First-principles data

| Compound | Symmetry | Case | Functional | Remark | Result | experiment |
|---|---|---|---|---|---|---|
| triclinic RbAsCl3F | P1, No. 1 | -3% (001) biaxial strain | HSE06+BSE | - | Eb (lowest direct exciton) 1.648 eV; lowest bright exciton energy 3.223 eV; index of refraction n at a wavelength of 589 nm accounting for electron-hole attraction 1.932 | - |
| CaTeF6 | Fm-3m | - | HSE06+BSE | - | Eb (lowest direct exciton) 1.757 eV; lowest bright exciton energy 4.008 eV; index of refraction n at a wavelength of 589 nm accounting for electron-hole attraction 1.618 | - |
| orthorhombic CsH2I | Pmmn, No. 59 | - | HSE06+BSE | - | Eb (lowest direct exciton) 1.035 eV; lowest bright exciton energy 4.457 eV; index of refraction n at a wavelength of 589 nm accounting for electron-hole attraction 1.871 | - |
| monoclinic MgGeO3 | P21/m, No. 11 | - | HSE06+BSE | - | Eb (lowest direct exciton) 0.873 eV; lowest bright exciton energy 4.544 eV; index of refraction n at a wavelength of 589 nm accounting for electron-hole attraction 1.746 | MgGeO3 (phase not stated): refractive index 1.755 (at 589 nm, middle principal value) |
| TlScF6 | R-3 | at 5 GPa | HSE06+BSE | - | Eb (lowest direct exciton) 1.509 eV; lowest bright exciton energy 4.947 eV; index of refraction n at a wavelength of 589 nm accounting for electron-hole attraction 1.714 | - |
| rutile MgF2 | P42/mnm, No. 136 | - | HSE06+BSE | - | Eb (lowest direct exciton) 1.711 eV; lowest bright exciton energy 8.139 eV; index of refraction n at a wavelength of 589 nm accounting for electron-hole attraction 1.421 | refractive index 1.39 (at 633 nm) |
| BaMg2As2O8 | R-3 | - | G0W0+BSE | - | Eb (lowest direct exciton) 1.101 eV; index of refraction n at a wavelength of 589 nm accounting for electron-hole attraction 1.703 | - |
| theta-Al2O3 | - | -2% (001) biaxial strain | HSE06+BSE | - | Eb (lowest direct exciton) 0.541 eV; lowest bright exciton energy 6.614 eV; index of refraction n at a wavelength of 589 nm accounting for electron-hole attraction 1.765 | unstrained Al2O3 (R-3c): exciton binding 0.13 eV (from a model of the critical points, by vacuum ultraviolet spectroscopy); unstrained Al2O3 (ruby, R-3c): refractive index 1.77 (ruby) |
| rhombohedral Zn2Mg3O5 | R-3m, No. 166 | - | G0W0+BSE | - | Eb (lowest direct exciton) 0.427 eV; index of refraction n at a wavelength of 589 nm accounting for electron-hole attraction 1.901 | - |
| orthorhombic CaCs2I3Cl | Immm, No. 71 | - | HSE06+BSE | - | Eb (lowest direct exciton) 1.052 eV; lowest bright exciton energy 4.079 eV; index of refraction n at a wavelength of 589 nm accounting for electron-hole attraction 1.947 | - |
| orthorhombic MoCaO4 | Cmcm, No. 63 | - | G0W0+BSE | - | Eb (lowest direct exciton) 1.851 eV; lowest bright exciton energy 4.775 eV; index of refraction n at a wavelength of 589 nm accounting for electron-hole attraction 1.904 | MoCaO4 (powellite, I41/a): refractive index 1.97 (at 589 nm, single listed index) |
| double perovskite NbScBa2O6 | Fm-3m, No. 225 | P = 8 GPa | HSE06+BSE | - | Eb (lowest direct exciton) 0.498 eV; index of refraction n at a wavelength of 589 nm accounting for electron-hole attraction 2.330 | - |
| tetragonal Zn2K3F7 | I4/mmm, No. 139 | +0.8% (100) biaxial strain | HSE06+BSE | - | Eb (lowest direct exciton) 1.483 eV; lowest bright exciton energy 6.605 eV; index of refraction n at a wavelength of 589 nm accounting for electron-hole attraction 1.509 | - |
| orthorhombic SrO3 | Aea2, No. 41 | - | HSE06+BSE | - | Eb (lowest direct exciton) 2.558 eV | - |
| Ca2Si3GeO10 | P-1 | - | HSE06+BSE | - | Eb (lowest direct exciton) 0.887 eV; index of refraction n at a wavelength of 589 nm accounting for electron-hole attraction 1.849 | - |
| α-Li2O | - | - | HSE06+BSE | - | Eb (lowest direct exciton) 0.977 eV; lowest bright exciton energy 6.148 eV; index of refraction n at a wavelength of 589 nm accounting for electron-hole attraction 1.833 | refractive index 1.644 (at 589.3 nm, 293 K) |
| monoclinic LaSeO3H | P21/m, No. 11 | with the lattice vectors of LaSeO3F | HSE06+BSE | doubtful | Eb (lowest direct exciton) 1.033 eV; index of refraction n at a wavelength of 589 nm accounting for electron-hole attraction 1.949 | - |
| tetragonal XeF2 | I4/mmm, No. 139 | P = 6 GPa | HSE06+BSE | - | Eb (lowest direct exciton) 1.930 eV | - |
| LiF | Fm-3m | - | HSE06+BSE | - | Eb (lowest direct exciton) 2.147 eV; lowest bright exciton energy 9.334 eV; index of refraction n at a wavelength of 589 nm accounting for electron-hole attraction 1.480 | exciton binding 1.6 eV (an estimate from experimental data aided by calculation), refractive index 1.392 (single crystal, average index) |
| monoclinic HgCN2 | P21/c, No. 14 | - | HSE06+BSE | - | Eb (lowest direct exciton) 0.536 eV; index of refraction n at a wavelength of 589 nm accounting for electron-hole attraction 2.287 | - |
| Mg2H2O3 | P-3m1 | - | HSE06+BSE | - | Eb (lowest direct exciton) 0.615 eV; lowest bright exciton energy 5.213 eV; index of refraction n at a wavelength of 589 nm accounting for electron-hole attraction 1.709 | - |
| monoclinic HfK2F4BrCl | Cm, No. 8 | P = 6 GPa | HSE06+BSE | - | Eb (lowest direct exciton) 1.807 eV; lowest bright exciton energy 4.967 eV; index of refraction n at a wavelength of 589 nm accounting for electron-hole attraction 1.798 | - |
| InPO4 | I-4 | - | HSE06+BSE | - | Eb (lowest direct exciton) 1.356 eV; lowest bright exciton energy 4.514 eV; index of refraction n at a wavelength of 589 nm accounting for electron-hole attraction 1.655 | InPO4 (orthorhombic, Cmcm): refractive index 1.608 (least principal value) |
| trigonal Nb2SrBa3O9 | P-3m1, No. 164 | - | G0W0+BSE | - | Eb (lowest direct exciton) 0.733 eV; lowest bright exciton energy 4.521 eV; index of refraction n at a wavelength of 589 nm accounting for electron-hole attraction 2.133 | - |